Computed values

1. potassium nitrate (space group P6_322, No. 182): HSE06 hybrid DFT calculated bandgap 5.04 eV
2. lead chloride iodide (space group P4/nmm, No. 129): HSE06 hybrid DFT calculated bandgap 3.48 eV
3. P2SeS2 (space group C2, No. 5): r2SCAN meta-GGA clamped-ion dielectric permittivity ε(∞) 6.44
4. AgTi3S6 (space group R-3, No. 148): r2SCAN+rVV10 net magnetic moment μ 0.00 μ_B/atom
5. LiInSi2As4 (space group Pc, No. 7): HSE06 hybrid DFT calculated minimum direct band gap 1.60 eV
6. lithium tetrafluoroborate (space group I4_1/a, No. 88): r2SCAN meta-GGA calculated bandgap 9.49 eV
7. selenium disulfide (space group P-3m1, No. 164): r2SCAN+D4 net magnetic moment μ 0.00 μ_B/atom
8. Li2ZnAl2O5 (space group Cc): DFT (PBEsol) average volume per atom 10.4 Å³ per atom
9. Sr2ScO3F (space group I4mm): r2SCAN meta-GGA net magnetic moment μ 0.00 μ_B/atom
10. KP2N3F2 (space group P321, No. 150): r2SCAN meta-GGA net magnetic moment μ 0.00 μ_B/atom
11. magnesium nitride chloride (space group R-3m, No. 166): r2SCAN+rVV10 mass density 2.95 g/cm^3, formation energy ΔEcp relative to the most competing phases -9 meV/atom, crystal binding energy relative to isolated atoms 3.88 eV/atom
12. Ti(SCN)2Cl2 (space group P2_1/c, No. 14): r2SCAN+D4 lowest optic-mode frequency ω_opt,min 38 cm^-1, highest Γ-point phonon frequency including LO–TO splitting 2169 cm^-1, total hyperbolic bandwidth 295 cm^-1, wavenumber of the lowest infrared-active vibration 61 cm^-1
13. MnS2 (space group Pnnm): HSE06 hybrid DFT calculated minimum direct band gap 1.14 eV
14. Rh2Sn (space group Pnma, No. 62): r2SCAN meta-GGA largest atom-resolved magnetic moment 0.21 Bohr magnetons, magnetisation μ0M 0.08 T, absolute DOS spin polarization at EF 21 %, energy gain of the FM state over the most stable alternative spin configuration 4 meV per magnetic atom
15. cuprous aluminum tetrachloride (space group I-4, No. 82): r2SCAN meta-GGA clamped-ion dielectric permittivity ε(∞) 2.87, lowest optic-mode frequency ω_opt,min 59 cm^-1, highest Γ-point phonon frequency including LO–TO splitting 510 cm^-1, vibrational frequency of copper moving in phase with its own copies 108 cm^-1
16. cadmium metagermanate (space group C2/c, No. 15): HSE06 hybrid DFT average volume per atom 13.2 Å³ per atom [measured: volume = 12.98 Å³/atom (diffraction)]
17. TcRhGa2 (space group Fm-3m, No. 225): r2SCAN meta-GGA formation energy -0.36 eV/atom
18. molybdenum oxytetrachloride (space group P-1, No. 2): r2SCAN+D4 net magnetic moment μ 0.00 μ_B/atom
19. NbSbO4 (space group Pnna, No. 52): r2SCAN meta-GGA mass density 5.58 g/cm^3, formation energy ΔEcp relative to the most competing phases -30 meV/atom, crystal binding energy relative to isolated atoms 5.69 eV/atom [measured: NbSbO4 (stibiocolumbite, Pna21): density = 5.68 g/cm³]
20. TiGaAl (space group I4_1/amd, No. 141): r2SCAN meta-GGA energy width of the hyperbolic regime 0.00 eV, C*ab 3, L* 77, a* 1, b* color value (+ yellow, − blue) 3, minimum plasma energy over polarizations 3.09 eV
21. α-NaFeO2-type SrHfN2 (space group R-3m): r2SCAN meta-GGA clamped-ion dielectric permittivity ε(∞) 8.62
22. Ho2AlSi2 (space group Immm, No. 71): r2SCAN meta-GGA average screening contribution to the Al 2p3/2 shift 0.09 eV
23. Dy4Pd5Bi4 (space group P-43m, No. 215): r2SCAN meta-GGA (remark: 4f moments left out) net magnetic moment μ 0.00 μ_B/atom
24. antimony arsenide (space group R3m, No. 160): r2SCAN+rVV10 energy width of the hyperbolic regime 0.00 eV, C*ab 6, L* 84, a* 1, b* color value (+ yellow, − blue) -6, minimum plasma energy over polarizations 2.26 eV
25. Li2ZnZrO4 (space group I-4m2, No. 119): r2SCAN meta-GGA average volume per atom 9.9 Å³ per atom
26. Rb2Al2O(BO3)2 (space group P312, No. 149): r2SCAN meta-GGA net magnetic moment μ 0.00 μ_B/atom
27. Cs2NaS (space group P4/nmm, No. 129): r2SCAN meta-GGA average volume per atom 46.5 Å³ per atom
28. Cs2Bi2GeTe5 (space group R3m, No. 160): r2SCAN meta-GGA clamped-ion dielectric permittivity ε(∞) 12.61
29. InSn2Br5 (space group I4/mcm, No. 140): r2SCAN meta-GGA electron density-of-states effective mass 1.16 m_e, minimum directional electron effective mass 0.34 m_e, vertical energy gap from the conduction band edge to the next band up 0.85 eV, m*_DOS,h 3.03 m_e, minimum eigenvalue of the hole effective-mass tensor 0.93 m_e, highest hole effective mass in any crystal direction 1.11 m_e
30. Na2Pd2O3 (space group Imm2, No. 44): r2SCAN meta-GGA formation energy -0.93 eV/atom
31. LiMgVO4 (space group Cmcm, No. 63): r2SCAN meta-GGA mass density 3.24 g/cm^3, formation energy ΔEcp relative to the most competing phases -5 meV/atom, crystal binding energy relative to isolated atoms 5.50 eV/atom
32. cesium tin(IV) iodide double perovskite: r2SCAN meta-GGA formation energy -1.08 eV/atom